Simulation summary

1. tetragonal strontium gallium oxide (Sr$_{3}$Ga$_{2}$O$_{6}$) (space group I4/mmm): r2SCAN meta-GGA calculated least direct gap 2.51 eV
2. monoclinic magnesium metaniobate (space group C2/m): HSE06 hybrid DFT calculated least direct gap 5.50 eV; vs experiment: MgNb2O6 (Pbcn): optical gap 4.2 eV (single crystal, 15 K, optical absorption edge)
3. LaScTa₂(PO₄)₄(SO₄)₂ (space group No. 1): HSE06 hybrid DFT calculated least direct gap 4.93 eV, calculated band gap with spin-orbit coupling 4.87 eV, density 3.64 g/cm³, energy above competing phases 48 meV/atom
4. orthorhombic InAsSe$_{3}$ (space group Cmc2$_{1}$): HSE06 hybrid DFT calculated least direct gap 1.63 eV, calculated band gap with spin-orbit coupling 1.05 eV
5. tetragonal magnesium cadmium tin arsenide (MgCdSn$_{2}$As$_{4}$) (space group I$\bar{4}$): r2SCAN+rVV10 calculated least direct gap 0.55 eV
6. Ga2SnBr6 (space group R3): HSE06 hybrid DFT calculated least direct gap 3.18 eV
7. tetragonal AgBSe$_{2}$ (space group I$\bar{4}$2d): HSE06 hybrid DFT calculated least direct gap 2.62 eV, calculated band gap with spin-orbit coupling 2.58 eV
8. trigonal magnesium zinc phosphide (MgZn$_{2}$P$_{2}$) (space group P$\bar{3}$m1): HSE06 hybrid DFT calculated least direct gap 2.16 eV
9. AlNbO4 (space group Cm): HSE06 hybrid DFT calculated least direct gap 2.91 eV, density 4.27 g/cm³
10. I-copper tungsten sulfide: HSE06 hybrid DFT calculated least direct gap 2.69 eV, calculated band gap with spin-orbit coupling 2.32 eV; vs experiment: optical gap 2.1 eV (roughly, at an unstated temperature, by diffuse reflectance, on a powder)
11. rhombohedral Sr$_{6}$YGa(BO$_{3}$)$_{6}$ (space group R$\bar{3}$): HSE06 hybrid DFT calculated least direct gap 6.60 eV
12. orthorhombic tin(II) tungstate (space group Pnna): HSE06 hybrid DFT calculated least direct gap 1.95 eV, calculated band gap with spin-orbit coupling 1.83 eV; vs experiment: band gap 1.7 eV (α, approximate); SnWO4 (β, cubic, P213): band gap 2.6 eV
13. orthorhombic Nd$_{3}$NS$_{3}$ (space group Pnma): HSE06 hybrid DFT (remark: 4f levels left out) calculated least direct gap 2.06 eV, calculated band gap with spin-orbit coupling 2.05 eV
14. orthorhombic magnesium cadmium sulfide (MgCd$_{2}$S$_{3}$) (space group Cmc2$_{1}$): r2SCAN+rVV10 calculated least direct gap 2.38 eV
15. orthorhombic YNbO$_{2}$(SeO$_{3}$)$_{2}$ (space group Cmce): HSE06 hybrid DFT calculated least direct gap 3.86 eV
16. orthorhombic zinc silicon nitride (space group Pmc2$_{1}$): HSE06 hybrid DFT calculated least direct gap 4.24 eV
17. monoclinic Ag$_{2}$Ga$_{2}$Se$_{3}$S (space group C2): HSE06 hybrid DFT calculated least direct gap 1.59 eV, calculated band gap with spin-orbit coupling 1.55 eV, density 5.35 g/cm³, energy above competing phases 3 meV/atom
18. tetragonal aluminum tin telluride (Al$_{2}$SnTe) (space group I$\bar{4}$2d): HSE06+D3 calculated least direct gap 1.67 eV, calculated band gap with spin-orbit coupling 1.41 eV, density 4.30 g/cm³, energy above competing phases 109 meV/atom
19. perovskite LaErO$_{3}$: HSE06 hybrid DFT (remark: 4f levels left out) calculated least direct gap 6.40 eV
20. Ba3SO6 (space group Fm-3m): HSE06 hybrid DFT calculated least direct gap 5.45 eV
21. NaCuHfSe3 (space group Pnma): HSE06 hybrid DFT calculated least direct gap 1.13 eV, calculated band gap with spin-orbit coupling 1.11 eV; vs experiment: NaCuHfSe3 (P21/m): band gap 1.3 eV (powder, diffuse reflectance)
22. orthorhombic scandium gallium nitride (ScGaN$_{2}$) (space group Pna2$_{1}$): r2SCAN meta-GGA calculated least direct gap 3.67 eV
23. tetragonal aluminum bismuth phosphide (Al$_{2}$BiP) (space group I$\bar{4}$2d): HSE06 hybrid DFT calculated least direct gap 1.46 eV, calculated band gap with spin-orbit coupling 1.18 eV, density 4.80 g/cm³, energy above competing phases 58 meV/atom
24. Ca2NbO4Cl (space group Pbcm): r2SCAN meta-GGA calculated least direct gap 4.65 eV
25. K2SiP2 (space group Ibam): HSE06 hybrid DFT calculated least direct gap 2.56 eV, density 2.05 g/cm³, energy above competing phases -113 meV/atom
26. monoclinic AgIr(SO$_{4}$)$_{2}$ (space group C2/m): r2SCANh calculated least direct gap 3.25 eV, density 5.44 g/cm³, energy above competing phases -16 meV/atom
27. cubic lithium tetrafluoroantimonate(III) (space group P2$_{1}$3): HSE06 hybrid DFT calculated least direct gap 6.81 eV
28. monoclinic CdSe$_{2}$O$_{5}$ (space group C2/c): HSE06 hybrid DFT calculated least direct gap 4.71 eV, calculated band gap with spin-orbit coupling 4.59 eV
29. α-rubidium azide: HSE06 hybrid DFT calculated least direct gap 5.54 eV, calculated band gap with spin-orbit coupling 5.54 eV
30. tetragonal Cu$_{2}$MgGeTe$_{4}$ (space group I$\bar{4}$2m): HSE06 hybrid DFT calculated least direct gap 1.01 eV, calculated band gap with spin-orbit coupling 0.76 eV, density 5.32 g/cm³, energy above competing phases 5 meV/atom
31. BaTa2O6 (space group Pbam): HSE06 hybrid DFT calculated least direct gap 5.08 eV; vs experiment: BaTa2O6 (tetragonal, P4/mbm): band gap 3.8 eV
32. cubic mercury zinc selenide (HgZn$_{3}$Se$_{4}$) (space group P$\bar{4}$3m): HSE06 hybrid DFT calculated least direct gap 1.66 eV, calculated band gap with spin-orbit coupling 1.52 eV